Computed values

Compound & Symmetry & lab value & Functional & Remark & E_form [eV atom⁻¹] \\
\hline
VCu3 & Fm-3m, no. 225 & - & RPA@PBEsol & doubtful: it includes the strain energy of another functional's geometry & 0.12 \\
Cd4S3Se & I4/mmm, no. 139 & - & LDA & doubtful: it includes the strain energy of another functional's geometry & -0.54 \\
Na2ZrO3 & C2/c, no. 15 & formation enthalpy -1686 kJ/mol (powder, 298.15 K, hydrofluoric-acid solution calorimetry) & r2SCAN+D3(BJ) & - & -2.76 \\
AgTlSnCl6 & P312, no. 149 & - & GGA-PBEsol & - & -0.90 \\
MgPb2S2Se & I4/mmm, no. 139 & - & HSE & - & -0.82 \\
Sr2PdO4 & Cmmm, no. 65 & - & SCAN+rVV10 & - & -2.09 \\
TiZrTa2Si2 & I4mm, no. 107 & - & MACE-MPA-0 (machine-learned potential) & - & -0.61 \\
CsPdH3 & P6_3/mmc, no. 194 & - & MACE-MPA-0 (machine-learned potential) & - & -0.26 \\
SrCo2CuO4 & P4/mmm & - & GGA-PBEsol & - & -1.17 \\
2H-AuAlO2 & - & - & GAM & - & -1.44 \\
LiNbOsGe & F-43m, no. 216 & - & N12 & - & -0.44 \\
W2Re2TeSSe6 & Pm, no. 6 & - & rVV10 & - & -0.24 \\
Na2CdO2 & I4/mmm, no. 139 & - & TM & - & -1.16 \\
SrCuGe & I4_1md, no. 109 & - & PET-MAD-S 1.6 (machine-learned potential) & - & -0.47 \\
KNa2CaH5 & Immm, no. 71 & - & GGA-PBEsol & - & -0.26 \\
Mg3ScS4 & Cmmm, no. 65 & - & PET-OMat-S (machine-learned potential) & - & -1.47 \\